Sr2Y2CP2 in P-6m2, No. 187, +3% [1-100] uniaxial strain / WC / electronic density of states near the Fermi level (within about 0.2 eV) 0.182 states/eV per atom
Sn2SSe2Te in P3m1, No. 156, at 6 GPa / DFT-LDA / atomic volume 23 Å³/atom
MoAl2 in I4/mmm, No. 139 / r2SCAN+rVV10 / electronic density of states near the Fermi level (within about 0.2 eV) 0.857 states/eV per atom / mean Fermi velocity ⟨vF⟩ 3.264 10⁵ m/s
gamma-copper monochloride, uniaxial [001] strain of +2%, laterally clamped / hybrid DFT (HSE06) / computed minimum vertical band gap 2.409 eV [measured: unstrained CuCl (F-43m): band gap 3.4 eV]
Tb3Fe2Cu2Pb4 in C2/m, No. 12 / DFT (PBE) / a 16.45 Å / unit-cell parameter b 4.490 Å / unit-cell edge length c 7.203 Å / lattice angle β of the conventional cell 113.5 deg
NaLiC2 in C2, No. 5 / PET-OMAD-S (machine-learned potential) / atomic volume 15 Å³/atom
La5LuO9 in R3, No. 146 / DFT (PBEsol) / atomic volume 15 Å³/atom
wurtzite CdTe in P63mc / DFT (PBE) / lowest optical phonon frequency at Γ (imaginary shown as negative) 27.32 1/cm